Calculated properties

Within hybrid DFT (HSE06), rhombohedral Ba3Si6O12N2 in R-3, #148 is found to have a theoretical direct band gap of 6.62 eV.
Phosphorus at the sulfur position (P_S) in orthorhombic Ga2S3 in Cmc2_1, #36 was studied in r2SCAN, against HSE06's band edges, where its donor ionisation energy (EC − ED) equals 2.69 eV, its acceptor level above the VBM equals 1.12 eV, its min(ET − EV, EC − ET) for the deepest defect level equals 1.12 eV, its defect emission peak energy equals 1.61 eV and its defect capture barrier Eb (classical) equals 1.05 eV.
Within DFT (r2SCAN), tetragonal ZrAsP in P4/nmm, #129 is found to have an incompressibility of 124 GPa.
Co2Pt2N in I4/mmm (double counting: fixed, kelvin: 600) was studied in r2SCAN+DMFT at 600 K with a fixed double counting, paramagnetic, where its DMFT gap in the paramagnetic phase equals 0.0 eV.
Within DFT (r2SCAN), cubic LiRuAlSi in F-43m, #216 is found to have a crystal density of 5.32 g/cm3, a cohesive energy Ec of 4.47 eV per atom and a total DOS at the Fermi energy of 0.607 per eV per atom.
Within r2SCAN+rVV10, orthorhombic Li2Ni4GeSi in Pmmn, #59 is found to have a magnetic moment of 0.00 μB/atom.
Within r2SCAN, with a core hole, monoclinic Y2O2(O2) in C2/m, #12 (element: O) is found to have a mean O 1s BE (with core hole) of 529.13 eV and a ΔEB of O 1s (max − min over sites) of 2.40 eV.
tetragonal URu2Si2 in I4/mmm, #139 was studied in DFT (r2SCAN), where its incompressibility equals 168 GPa. Experiment gives URu2Si2 (I4/mmm) a bulk modulus of 190 GPa (powder, 6 K).
The (10-11) surface of V3IrAl2 in P6/mmm was studied in DFT (PBEsol), where its surface energy γ equals 2.41 J/m2.
cubic Y4CuTe3 in Pm-3m, #221 was studied in r2SCAN+rVV10, where its maximum local magnetic moment equals 0.16 μB, its magnetization equals 0.08 T, its absolute spin polarisation at the Fermi level equals 52 % and its E(lowest non-FM order) − E(FM) equals 9 meV per magnetic atom.
A neutral iron vacancy (V_Fe) in L10 FePt in P4/mmm, #123 was studied in DFT (r2SCAN), where its net magnetic moment of the vacancy supercell relative to the pristine supercell equals -1.93 μB.
Within DFT (r2SCAN), K8Zn4Ge4O15(O2) in P21 is found to have a modulus of rigidity (G) of 26 GPa and a Young's modulus E of 68 GPa.